Computed values

crystal	space group	system	method	remark	result	experiment
LiCa2AlSe4	I-4	-	DFT (PBEsol)	-	computed band gap 2.8 eV	-
Zn2SiO4-V	-	biaxial ε∥ = +3%, (001) plane	GLLB-SC	-	computed smallest direct gap 4.420 eV	unstrained Zn2SiO4 (willemite, R-3): band gap = 5.4 eV
LiCoN	Pmn21	biaxial ε∥ = +4.5%, (010) plane	r2SCAN meta-GGA	-	reflectance at 589 nm 58.18 %; refractive index at 589 nm 3.009; extinction coefficient at 589 nm 3.565; refractive index at 193 nm 1.623; extinction coefficient at 193 nm 1.629	-
MnPdNi4	F-43m	AFM ↑↑↓↓	BEEF-vdW	-	magnetic moment 0.0 μB/atom	-
MnCo5Tl6	Cmmm	under biaxial strain of +2% in the (001) plane, other dimensions fixed	HSE06 hybrid DFT	-	computed band gap 0.0 eV	-
Ca2PdCuP2	P-6m2	-1% biaxial strain in the (0001) plane	r2SCAN meta-GGA	-	volume 19 Å³/atom	-
FeRuAu2O8	I-4	-	SevenNet-0 (machine-learned potential)	doubtful: it relaxed to a cell whose proportions differ from the given one's by over 8%	elastic constant C11 147.3 GPa; elastic constant C12 188.6 GPa; elastic constant C13 109.2 GPa; elastic constant C33 207.5 GPa; elastic constant C44 -10.29 GPa	-
TaMo2BC	Pmc21	-	DFT-LDA	-	density of states within about 0.2 eV of the Fermi level 0.527 states/eV per atom	-
YGeTaO6	P312	biaxial ε∥ = -2%, (0001) plane	r2SCAN meta-GGA	-	strain normal to the (0001) plane 2.229 %	-
Ag	Im-3m	+2.4% axial strain in the [001] direction	SCC-DFTB (tight binding)	-	density of states within about 0.2 eV of the Fermi level 0.348 states/eV per atom; mean Fermi velocity 11.53 10⁵ m/s; energy relative to the unstrained cell -1.735 meV/atom; uniaxial stress, positive in tension -0.571 GPa	-
Rb2TeCl4I2	I4/m	-	r2SCAN meta-GGA	-	volume 36 Å³/atom	-
Ta3RhFe2Al3	P-62m	-	r2SCAN meta-GGA	-	elastic constant C44 125.2 GPa; Poisson's ratio (Hill average) 0.320; longitudinal speed of sound in a polycrystal 5.505 km/s; transverse speed of sound in a polycrystal 2.835 km/s; elastic Debye temperature 387.0 K	-
TiMo5Al2	P-4m2	-	SCAN	-	density of states within about 0.2 eV of the Fermi level 0.512 states/eV per atom	-
Mg2Ga2O5	P63/mmc	-	DFT (PBEsol)	-	static dielectric constant 12	-
L12 Fe3Ga	-	-0.75% axial strain in the [111] direction	DFT (PBEsol)	-	density of states within about 0.2 eV of the Fermi level 0.562 states/eV per atom; mean Fermi velocity 2.647 10⁵ m/s; spin polarisation near the Fermi level -2.46 %; largest spin moment on one atom 2.298 μB; magnetocrystalline anisotropy (positive for an easy axis) -0.004 meV/atom; magnetocrystalline anisotropy per volume (positive for an easy axis) -0.059 MJ/m³	unstrained Fe3Ga (Fm-3m): ordered moment = 1.5 μB (for Fe, 298 K, site A)
CdBr2	-	2D form, uniaxial strain of +1% in the sheet plane, transverse to the shortest primitive vector	BLYP	-	lowest optical phonon at the zone centre (negative if imaginary) 61.31 cm⁻¹	-
VRe3Te8	R-3m	on the lattice of VMn3Te8	rev-vdW-DF2	-	magnetic moment 0.2 μB/atom	-
Fe5Ir	P4/mmm	-	MACE-MPA-0 (machine-learned potential)	-	shear modulus (Hill average) 94.99 GPa; Young's modulus (Hill average) 246.4 GPa; elastic constant C11 276.5 GPa; elastic constant C12 137.2 GPa; elastic constant C13 178.2 GPa; elastic constant C33 287.8 GPa	-
C28H12F4N4O2S2	P-1	P = 1 GPa	r2SCAN+D4	-	volume 10 Å³/atom	C28H12F4N4O2S2 (P-1) at ambient pressure: volume = 11.58 Å³/atom (298 K, diffraction)
Mg2LaInSi	I4mm	-	HSE06 hybrid DFT	-	density of states within about 0.2 eV of the Fermi level 0.448 states/eV per atom	-
CsMg2Be2As3	Pmmm	-	SevenNet-l3i5 (machine-learned potential)	-	formation energy -0.3 eV/atom	-
Ba4SbTe2Cl	I4/mmm	-	SG4	-	bulk modulus 28 GPa	-
ZrAuCuIn	F-43m	-	HSE06 hybrid DFT	doubtful: it includes the strain energy of another functional's geometry	formation energy -0.4 eV/atom	-
In2Al5As6Sb	R3m	-	MACE-MPA-0 (machine-learned potential)	-	formation energy -0.3 eV/atom	-